trigonal Cd₃SSeTe (space group P3m1, no. 156) was studied in PBE, where its average volume per atom equals 30.6 Å^3/atom.

Within r2SCAN, tetragonal WSO₂ (space group P4/mmm, no. 123) is found to have an average volume per atom of 17.0 Å^3/atom.

Within PBE+D3(BJ), orthorhombic GaAlIn₂AsSb₃ (space group Amm2, no. 38) is found to have an average volume per atom of 30.6 Å^3/atom.

trigonal Si₂CGe (space group P3m1, no. 156) was studied in SevenNet-0 (machine-learned potential) (remark: doubtful: it relaxed to a cell whose proportions differ from the given one's by over 8%), where its average volume per atom equals 14.8 Å^3/atom.

Within PBEsol, orthorhombic Mo₅Nb (space group Cmmm, no. 65) is found to have an average volume per atom of 15.6 Å^3/atom.

tetragonal Ag₂BrCl (space group P4/mmm, no. 123) was studied in SevenNet-0 (machine-learned potential), where its average volume per atom equals 23.8 Å^3/atom.

Within PBE, trigonal Cs₃As₂I₉ (space group P3̄m1, no. 164) is found to have an average volume per atom of 45.7 Å^3/atom.

hexagonal ZnMgO₂ (space group P6̄m2, no. 187) was studied in PET-OMat-S (machine-learned potential), where its average volume per atom equals 11.6 Å^3/atom.

CoAg (space group P-6m2) was studied in PET-OMat-S (machine-learned potential), where its average volume per atom equals 14.6 Å^3/atom.

monoclinic Ni₂Mo₂W (space group C2/m, no. 12) was studied in PBE, where its average volume per atom equals 13.9 Å^3/atom.

Within PBE, rock-salt PbTe (space group Fm3̄m, no. 225) is found to have an average volume per atom of 35.4 Å^3/atom. Measurements on it find a volume of 33.60 Å³/atom (diffraction).

monoclinic Ni₂MoHfSi₈ (space group P2/m, no. 10) was studied in PET-OMat-S (machine-learned potential), where its average volume per atom equals 15.1 Å^3/atom.

Within PET-OMAD-S+D3(BJ) (machine-learned potential), trigonal GaInPAs (space group P3m1, no. 156) is found to have an average volume per atom of 23.3 Å^3/atom.

Within PET-OMAD-S+D3(BJ) (machine-learned potential), CsI3 (space group Pnma) is found to have an average volume per atom of 41.3 Å^3/atom. Experimentally, it has a volume of 47.45 Å³/atom (diffraction).

Within PBEsol, tetragonal TiSiC₂ (space group P4̄m2, no. 115) is found to have an average volume per atom of 11.6 Å^3/atom.

Within PET-OMat-S (machine-learned potential), orthorhombic AlGa₂N₃ (space group Immm, no. 71) is found to have an average volume per atom of 9.3 Å^3/atom.

L10 ZnNi was studied in SevenNet-0 (machine-learned potential), where its average volume per atom equals 12.1 Å^3/atom. Experimentally, it has a volume of 12.19 Å³/atom (diffraction).

Within SevenNet-0 (machine-learned potential), monoclinic Si₆CSn₂Ge₃ (space group Cm, no. 8) is found to have an average volume per atom of 20.9 Å^3/atom.

orthorhombic Hg₂CdZnS₃Se (space group Pmm2, no. 25) was studied in r2SCAN, where its average volume per atom equals 24.9 Å^3/atom.

Within r2SCAN+rVV10, orthorhombic Nb₂O₅ (space group Pmmn, no. 59) is found to have an average volume per atom of 13.9 Å^3/atom. As measured, Nb2O5 (C2/c) has a volume of 11.91 Å³/atom (diffraction).

orthorhombic Ni₂GeSi (space group Pmm2, no. 25) was studied in PBE, where its average volume per atom equals 12.6 Å^3/atom.

brucite (MgH₂O₂) was studied in PBEsol+D3, where its average volume per atom equals 7.5 Å^3/atom. In the lab, it shows a volume of 8.15 Å³/atom (diffraction).

orthorhombic WTaTe₄ (space group Pmn2₁, no. 31) was studied in PBEsol, where its average volume per atom equals 25.1 Å^3/atom.

monoclinic BaSbCl (space group Cc, no. 9) was studied in vdW-DF-C09 (remark: doubtful: it relaxed to a cell whose proportions differ from the given one's by over 8%), where its average volume per atom equals 35.6 Å^3/atom.

B1 LiCl was studied in PBE, where its average volume per atom equals 17.0 Å^3/atom. When it is measured, the volume is 17.00 Å³/atom (diffraction).

Cu was studied in MACE-MPA-0 (machine-learned potential), where its average volume per atom equals 12.1 Å^3/atom. Experimentally, it has a volume of 11.81 Å³/atom (diffraction).

Within PBEsol, monoclinic GeSiN₂O (space group P2₁, no. 4) is found to have an average volume per atom of 13.0 Å^3/atom.

Within LDA, hexagonal BP (space group P6₃/mmc, no. 194) is found to have an average volume per atom of 15.5 Å^3/atom. When BP (F-43m) is measured, the volume is 11.77 Å³/atom (diffraction).

Within PBEsol+D3(BJ), orthorhombic Mg₂Na₄Se₃S (space group Fmm2, no. 42) is found to have an average volume per atom of 25.8 Å^3/atom.

rhombohedral Ta₂LiNaO₆ (space group R3, no. 146) was studied in LDA, where its average volume per atom equals 11.5 Å^3/atom.

tetragonal KHF₂ was studied in PBE+D3(BJ), where its average volume per atom equals 13.8 Å^3/atom. When it is measured, the volume is 13.68 Å³/atom (diffraction).

Within r2SCAN, monoclinic Ga₃Al₃As₄Sb₂ (space group Cm, no. 8) is found to have an average volume per atom of 24.8 Å^3/atom.